Q: What does r2SCAN+rVV10 give for PbBr2 (#64) (+1% biaxial strain in the (001) plane)?
A: The maximum distance from Br to its first-shell neighbors is 3.053 Å and the (001) out-of-plane strain is -1.117 %.

Task: estimate the r2SCAN result for CeVO4 (#141) (remark: doubtful).
Answer: mean density of states in a window of roughly ±0.4 eV centred on E_F 0.599 states/eV per atom and spin polarisation of the electronic states near the Fermi level 91.85 %

Q: What does rev-vdW-DF2 give for a 2D slab of TiSnSe2Te2 (on the lattice of HfSnSe2Te2) (remark: doubtful)?
A: The work function Φ is 5.28 eV.

Q: What does r2SCAN+rVV10 give for polar orthorhombic ZrO2 (-3% biaxial strain in the (001) plane, other dimensions held)?
A: The average electron effective mass is 1.08 m_e.

Q: What does PBEsol give for a 2D slab of VWS2Se2?
A: The formation energy from the elements is -0.76 eV atom⁻¹.

Q: What does PBEsol give for LiHg3 (#194) (+3.6% biaxial strain in the (0001) plane)?
A: The unit-cell parameter a is 6.467 Å, the length of lattice vector c is 4.594 Å, the crystal density is 12.15 g/cm3, the mean nearest-neighbour (NN) spacing is 2.925 Å, the shortest Li nearest-neighbour distance is 2.925 Å and the maximum distance from Li to its first-shell neighbors is 3.234 Å.
Experimentally, unstrained LiHg3 (hexagonal, P63/mmc) has a = 6.24, c = 4.794 Å.

Q: What does PBEsol give for CuO (P42/mmc)?
A: The atomic volume is 10.6 Å³/atom.
As measured, CuO (C2/c) has a volume of 10.13 Å³/atom (diffraction).

Q: What does PBE give for Al3PSb2 (I4/mmm)?
A: The atomic volume is 21.5 Å³/atom.

Q: What does PBEsol give for PtRh2Ni3Al6 (Pmm2)?
A: The maximum distance from Rh to its first-shell neighbors is 3.052 Å.

Q: What does PBE give for a 2D slab of TiHfPTe2?
A: The mean density of states in a window of roughly ±0.2 eV centred on E_F is 0.439 states/eV per atom.

Q: What does PBE give for CoNiGeSi (#26)?
A: The mean density of states in a window of roughly ±0.2 eV centred on E_F is 0.358 states/eV per atom.

Task: estimate the LDA result for Cd3ZnTe4 (Cm) (+3% biaxial strain in the (001) plane, other dimensions held).
Answer: calculated minimum direct band gap 0.504 eV

Q: What does MACE-MPA-0 (machine-learned potential) give for SnSiO4 (#5) (-2% biaxial strain in the (001) plane)?
A: The E_strain is 2.537 meV per atom and the average of the two in-plane principal stresses (tension taken as positive) is -1.077 GPa.

Q: What does CHGNet 0.3.0 (machine-learned potential) give for AgMg2GaSe4 (#31) (+3.6% biaxial strain in the (010) plane)?
A: The atomic volume is 26.8 Å³/atom.

Q: What does PBEsol give for GaB4N5 (R3m)?
A: The average electron effective mass is 0.48 m_e.

Q: What does PBEsol give for LiCaPb2 (F-43m)?
A: The mean density of states in a window of roughly ±0.2 eV centred on E_F is 0.438 states/eV per atom and the ⟨v_F⟩ is 6.155 10⁵ m/s.

Q: What does PBE give for a 2D slab of GaN?
A: The calculated electronic band gap is 2.16 eV.

Task: estimate the PBE result for cubic double perovskite Cs2AgInBr6.
Answer: atomic volume 35.2 Å³/atom

Task: estimate the PBEsol result for Sr5Mo5Si6 (#8).
Answer: atomic volume 23.2 Å³/atom

Q: What does RPBE give for Sr2SnTiO6 (#225) (+1.2% uniaxial strain along [110])?
A: The calculated minimum direct band gap is 3.169 eV.

Task: estimate the PBE result for BaSrSn2S6 (#187).
Answer: atomic volume 26.7 Å³/atom

Q: What does PBE give for TiAl12 (#204)?
A: The mean density of states in a window of roughly ±0.4 eV centred on E_F is 0.542 states/eV per atom.

Q: What does PBE give for a 2D slab of ZrSn3S8 (-1.5% uniaxial strain in its plane, at right angles to a shortest lattice vector)?
A: The in-plane strain perpendicular to the loading direction is 0.353 %.

Task: estimate the rSCAN result for Ti3GaN4 (#221).
Answer: mean density of states in a window of roughly ±0.2 eV centred on E_F 0.430 states/eV per atom